compound & space group & method & result & measured \\
\hline
HfSn$_{3}$S$_{3}$Se$_{5}$ & P3m1, no. 156 & r²SCAN+D3(BJ) & formation energy from the elements -0.79 eV per atom & - \\
LiSrAs & P4/nmm, no. 129 & r2SCAN meta-GGA & volume per atom 23.3 A^3/atom & LiSrAs (Pnma): volume = 23.13 Å³/atom (295 K, diffraction) \\